BiP3S6 (P21/m) by r2SCAN+D3(BJ) → hole mass (harmonic mean over directions) 0.626 m_e, highest zone-centre vibration of the computed cell 527.1 cm⁻¹
Cd3ZnS3Te (P3m1, No. 156) by Stillinger-Weber (force field) → shear modulus (Hill average) 33.13 GPa, Young's modulus (Hill average) 85.79 GPa, elastic constant C11 121.4 GPa, elastic constant C12 49.56 GPa, elastic constant C13 43.12 GPa, elastic constant C33 113.8 GPa
Si5C3Ge2 (I-4m2), -1.6% biaxial strain in the (001) plane by r²SCAN (remark: without LO-TO splitting) → highest zone-center phonon 747 cm-1
TiPd4 (I4/m, No. 87), in the CrPd4 lattice by r²SCAN → lowest optical phonon at the zone centre (negative if imaginary) 119.2 cm⁻¹
CaAgRhH6 (F-43m, No. 216), uniaxial strain ε = +1.5% along [001] by r²SCAN → lowest optical phonon at the zone centre (negative if imaginary) 15.23 cm⁻¹, mean electronic relative permittivity 5.070, long-wavelength refractive index (mean over directions) 2.252, birefringence (extraordinary less ordinary index) 0.008
ZnCdSn2P3As (P1, No. 1) by HSE06 (remark: doubtful: it includes the strain energy of another functional's geometry) → formation energy -0.21 eV/atom
Ga2TeS4 (C2/m, No. 12) by vdW-DF2 → computed smallest direct gap 1.157 eV
SnGe4Se6 (C2/m) by GAM → formation energy -0.14 eV/atom
2H-YCuO2 (P63/mmc), at 5 GPa by HSE06 → computed band gap 4.15 eV [experiment: YCuO2 (phase not stated) at ambient pressure: optical gap = 3.5 eV]
CaHf2Pt3 (P4/mmm, No. 123) by MACE-MPA-0 (machine-learned potential) → volume 20.0 Å³/atom
Mg4PdTl (I422, No. 97) by rMS-RPBEl → volume 21.6 Å³/atom
InBr (Cmcm), on the lattice of InI by LDA → computed smallest direct gap 1.394 eV [experiment: unstrained InBr (Cmcm): smallest direct gap = 2.33 eV (2 K, polarised reflection)]
Li2BaTiO4 (I-42m, No. 121) by SevenNet-l3i5 (machine-learned potential) → formation energy -2.65 eV/atom
LiYSe2 (R-3m, No. 166), in the LiYS2 lattice by PBEsol → mean distance to the nearest neighbour 2.668 Å, mean distance from the Se site to its 6 nearest neighbours 2.700 Å
BaCaNiSbO6 (F-43m, No. 216) by PET-OMAD-S (machine-learned potential) (remark: doubtful: the cell and its end members may not have kept one structure) → energy of mixing from Ba2NiSbO6 and Ca2NiSbO6 in the Fm-3m structure 18.78 meV/atom
Ta2AlC MAX phase (P6_3/mmc, No. 194), (10-10)-plane biaxial strain: +2.4%, cell clamped out of plane by r²SCAN (remark: without LO-TO splitting) → highest zone-center phonon 651 cm-1
bcc tantalum by vdW-DF3-opt2 → volume 17.8 Å³/atom [experiment: volume = 18.06 Å³/atom (diffraction)]
Be3HgTe4 (P-43m, No. 215), under biaxial strain of -1.5% in the (110) plane by PBEsol → computed band gap 0.85 eV
Co2PtNi (I4/mmm, No. 139), (100)-plane biaxial strain: -3%, cell clamped out of plane by r²SCAN → density of states within about 0.2 eV of the Fermi level 0.712 states/eV per atom, mean Fermi velocity 4.324 10⁵ m/s, spin polarisation near the Fermi level -63.06 %, largest spin moment on one atom 2.002 μB, energy relative to the unstrained cell 35.70 meV/atom, mean in-plane stress, positive in tension -17.07 GPa
MgZn2PBr3 (Pm, No. 6), in the CdZn2PBr3 lattice by DD-RSH-CAM → computed band gap 3.85 eV
Be2CdZnS4 (P3m1, No. 156) by GAM → lowest optical phonon at the zone centre (negative if imaginary) 48.07 cm⁻¹, mean electronic relative permittivity 5.124, long-wavelength refractive index (mean over directions) 2.264, birefringence (extraordinary less ordinary index) 0.100
RbLi2BiBr3Cl3 (P1, No. 1), (100)-plane biaxial strain: +1%, cell clamped out of plane by r2SCAN+D3(BJ) → mean electronic relative permittivity 2.888, long-wavelength refractive index (mean over directions) 1.700
lutetium orthovanadate (LuVO4) (P2/c, No. 13) by PBEsol → lowest optical phonon at the zone centre (negative if imaginary) 88.22 cm⁻¹, mean electronic relative permittivity 6.155, long-wavelength refractive index (mean over directions) 2.481
OsO4 (I-42m), at 8 GPa by HSE06+D3 → volume 12.7 Å³/atom [experiment: OsO4 (C2) at ambient pressure: volume = 16.43 Å³/atom (diffraction)]
Cu2GeS2Te (Imm2, No. 44) by HSE06 → formation energy -0.35 eV/atom
Na2AgAsS4 (I-4, No. 82) by PBEsol (remark: without LO-TO splitting) → highest zone-center phonon 389 cm-1
Heusler HfCo2Ga by TPSS → formation energy -0.54 eV/atom
NaSnAs (R3m, No. 160) by MACE-MPA-0 (machine-learned potential) → volume 27.3 Å³/atom
silver aluminum selenide (AgAlSe2) (P4_2/m, No. 84) by r²SCAN → volume 30.0 Å³/atom [experiment: AgAlSe2 (I-42d): volume = 23.83 Å³/atom (diffraction)]
Fr2BaSrF6 (Fm-3m, No. 225), under biaxial strain of -2% in the (111) plane by HSE06 (remark: doubtful: the cell may not be fully relaxed; without LO-TO splitting) → highest zone-center phonon 427 cm-1
CrSn2 (P6_222, No. 180) by HSE06 (remark: not the ground state) → magnetic moment 1.40 μB/atom
ScTiCu4SiAl (P4/mmm, No. 123) by rMS-RPBEl → computed band gap 0.00 eV